DFT results

formula, symmetry, case, functional, result, experimental value
zinc blende CdSe, -, -, PBEsol, shear modulus (Hill average) 15.30 GPa; Young's modulus (Hill average) 41.81 GPa; energy relative to the wurtzite structure -0.77 meV/atom; Poisson's ratio (Hill average) 0.366; longitudinal speed of sound in a polycrystal 3.592 km/s, "CdSe (F-43m): Young's modulus = 53 GPa (film, on GaSb (211)B substrate, nanoindentation); CdSe (P63mc): shear modulus = 15.3 GPa, Poisson's ratio = 0.37, longitudinal speed of sound = 3.63 km/s"
NaMgAs, P4/nmm, -, PET-OMAD-S (machine-learned potential), shear modulus (Hill average) 18.66 GPa; Young's modulus (Hill average) 46.92 GPa; elastic constant C11 71.82 GPa; elastic constant C12 8.29 GPa; elastic constant C13 17.48 GPa; elastic constant C33 59.94 GPa, -
C15 YAl₂, -, -, PET-OMAD-S (machine-learned potential), shear modulus (Hill average) 55.86 GPa; Young's modulus (Hill average) 134.0 GPa; elastic constant C11 156.0 GPa; elastic constant C12 33.66 GPa; elastic constant C44 52.57 GPa; Poisson's ratio (Hill average) 0.200, C11 = 171 GPa
tetragonal PdO, P42/mmc, -, PBEsol, shear modulus (Hill average) 35.68 GPa; Young's modulus (Hill average) 100.5 GPa; elastic constant C11 240.3 GPa; elastic constant C12 109.8 GPa; elastic constant C13 171.9 GPa; elastic constant C33 347.1 GPa, -
PbMgSeTe, R3m, -, PET-OMAD-S (machine-learned potential), shear modulus (Hill average) 25.01 GPa; Young's modulus (Hill average) 64.03 GPa; elastic constant C11 79.91 GPa; elastic constant C12 30.13 GPa; elastic constant C13 35.51 GPa; elastic constant C33 74.94 GPa, -
NiAgRu₂, P4/mmm, -, PET-OMat-S (machine-learned potential), shear modulus (Hill average) 70.96 GPa; Young's modulus (Hill average) 191.0 GPa; elastic constant C11 290.4 GPa; elastic constant C12 173.7 GPa; elastic constant C13 171.7 GPa; elastic constant C33 247.8 GPa, -
NaSnP, P6₃mc, -, PBEsol, shear modulus (Hill average) 20.39 GPa; Young's modulus (Hill average) 50.83 GPa; elastic constant C11 82.87 GPa; elastic constant C12 20.55 GPa; elastic constant C13 16.12 GPa, -
CaCu₂, I4/mmm, -, PET-MAD-S 1.6 (machine-learned potential), shear modulus (Hill average) 26.00 GPa; Young's modulus (Hill average) 67.68 GPa; elastic constant C11 76.85 GPa; elastic constant C12 55.56 GPa; elastic constant C13 35.23 GPa; elastic constant C33 106.1 GPa, -
BeMoO₄, F4̄3m, -, PBEsol, shear modulus (Hill average) 27.20 GPa; Young's modulus (Hill average) 73.70 GPa; Poisson's ratio (Hill average) 0.355; longitudinal speed of sound in a polycrystal 7.143 km/s; transverse speed of sound in a polycrystal 3.387 km/s, -
CdHg₃S₄, Cm, -, PET-OMAD-S (machine-learned potential), shear modulus (Hill average) 13.98 GPa; Young's modulus (Hill average) 38.87 GPa; highest zone-centre vibration of the computed cell 287.8 cm⁻¹; energy of mixing from CdS and HgS in the P63mc structure 2.050 meV/atom; Poisson's ratio (Hill average) 0.390; longitudinal speed of sound in a polycrystal 3.342 km/s, -
B2 ScAg, Pm3̄m, -, PET-OMAD-S (machine-learned potential), shear modulus (Hill average) 32.17 GPa; Young's modulus (Hill average) 85.75 GPa; elastic constant C11 107.4 GPa; elastic constant C12 74.56 GPa; elastic constant C44 50.31 GPa; highest zone-centre vibration of the computed cell 212.7 cm⁻¹, -
Si₃C₅, P4̄3m, -, PET-OMAD-S (machine-learned potential), shear modulus (Hill average) 230.1 GPa; Young's modulus (Hill average) 519.1 GPa; highest zone-centre vibration of the computed cell 910.8 cm⁻¹; energy of mixing from Si and C in the Fd-3m structure 141.0 meV/atom; Poisson's ratio (Hill average) 0.128; Vickers hardness (empirical estimate) 34.75 GPa, -
InAlO₃, R3m, (0001) in-plane biaxial strain of -2.4%, PBEsol, shear modulus (Hill average) 92.07 GPa; Young's modulus (Hill average) 242.7 GPa; elastic constant C11 348.9 GPa; elastic constant C12 199.9 GPa; elastic constant C13 138.3 GPa, -
GaBP2, R3m, +1% biaxial strain in the (0001) plane, PBE+D3(BJ), shear modulus (Hill average) 78.56 GPa; Young's modulus (Hill average) 187.3 GPa; elastic constant C11 195.1 GPa; elastic constant C12 41.40 GPa; elastic constant C13 43.84 GPa, -
NaNbS₂, P6₃/mmc, -, PET-OMAD-S (machine-learned potential), shear modulus (Hill average) 47.22 GPa; Young's modulus (Hill average) 117.6 GPa; elastic constant C11 154.9 GPa; elastic constant C12 58.05 GPa; elastic constant C13 34.94 GPa; elastic constant C33 134.0 GPa, -
fcc Cu, -, at 6 gigapascals, PET-OMAD-S (machine-learned potential), shear modulus (Hill average) 59.87 GPa; Young's modulus (Hill average) 161.9 GPa; elastic constant C11 221.9 GPa; elastic constant C12 163.7 GPa; elastic constant C44 96.63 GPa; Poisson's ratio (Hill average) 0.353, "Cu (Fm-3m): shear modulus = 48.3 GPa (293 K, isotropic aggregate); Cu (Fm-3m) at ambient pressure: Young's modulus = 129.8 GPa (isotropic), Poisson's ratio = 0.363 (four-point resistance during three-point bending); Cu (fcc, Fm-3m) at ambient pressure: C11 = 168 GPa (single crystal, 298 K), C12 = 122.5 GPa, C44 = 75.7 GPa"